Compound & Space group & System & Method & Remark & Maximum zone-center phonon frequency (no LO-TO splitting) [cm^-1] & expt. \\
\hline
Fe3UB2 & P6/mmm, No. 191 & (0001) plane strained biaxially by +3% & DFT-PBEsol & without LO-TO splitting & 678 & - \\
half-Heusler HfPtPb & F-43m & - & vdW-DF3-opt2 & without LO-TO splitting & 151 & - \\
TaSi3CGe3 & P3m1, No. 156 & - & PET-OMAD-S (machine-learned potential) & without LO-TO splitting & 635 & - \\
InCu3Se6 & Cmmm, No. 65 & - & MACE-MPA-0 (machine-learned potential) & without LO-TO splitting & 270 & - \\
UK2O4 & Cmmm, No. 65 & - & GAM & without LO-TO splitting & 668 & - \\
AuCdF5 & P-1, No. 2 & - & DFT-r2SCAN & without LO-TO splitting & 586 & - \\
Zr3TiC2Pb2 & P3m1, No. 156 & - & PET-MAD-S 1.6 (machine-learned potential) & without LO-TO splitting & 529 & - \\
Al2Si2O7 & Fd-3m, No. 227 & - & DFT-r2SCAN & without LO-TO splitting & 997 & - \\
InAlPd2Ta2 & P-4m2, No. 115 & - & SevenNet-l3i5 (machine-learned potential) & without LO-TO splitting & 275 & - \\
SnTiO3 & I4/m & - & MACE-MPA-0 (machine-learned potential) & without LO-TO splitting & 762 & SnTiO3 (R-3): highest zone-centre phonon = 706 cm⁻¹ (powder, 300 K, Raman) \\
BiNaCs2 & P6_3/mmc, No. 194 & - & DFT (LDA) & without LO-TO splitting & 140 & - \\
CdMnTe2 & R3m & - & DFT-r2SCAN & not the ground state; without LO-TO splitting & 180 & - \\